DFT results

[DFT-r2SCAN] CdAlPd₄Ca₄ in Pmmm: cell volume per atom = 22.3 Å3/atom
[DFT-r2SCAN] chalcopyrite AlAgSe₂ in I4̄2d: cell volume per atom = 24.6 Å3/atom [measured: volume = 23.83 Å³/atom (diffraction)]
[DFT-PBEsol] PbCd₂SiSb₄ in I4̄2m: cell volume per atom = 32.8 Å3/atom
[DFT-HSE06] LuSbO₄ in I4₁/amd: cell volume per atom = 14.3 Å3/atom
[PET-MAD-S 1.6 (machine-learned potential)] B₇Bi₃As₂Sb₂ in R3m: cell volume per atom = 17.9 Å3/atom
[CHGNet 0.3.0 (machine-learned potential)] Cs2IrF6 in Fm-3m, +2% biaxial strain in the (111) plane: cell volume per atom = 22.1 Å3/atom [measured: unstrained Cs2IrF6 (P-3m1): volume = 18.78 Å³/atom (296 K, diffraction)]
[MACE-MPA-0 (machine-learned potential)] ZnMgGeSiAs₄ in I4̄, +1.2% axial strain in the [110] direction: cell volume per atom = 23.9 Å3/atom
[DFT-r2SCAN] Li2InNiF8 in Cmmm: cell volume per atom = 11.0 Å3/atom
[PET-OMat-S (machine-learned potential)] MnLiPO in Pmma: cell volume per atom = 14.3 Å3/atom
[rVV10] C16H4F6As2S2 in P-1: cell volume per atom = 12.6 Å3/atom
[PET-MAD-S 1.6 (machine-learned potential)] Ta₆ZrC₇ in C2/m, (001) in-plane biaxial strain of +2%: cell volume per atom = 11.6 Å3/atom
[DFT-HSE06] Sc₂BaS₄O₁₂ in P1̄: cell volume per atom = 15.2 Å3/atom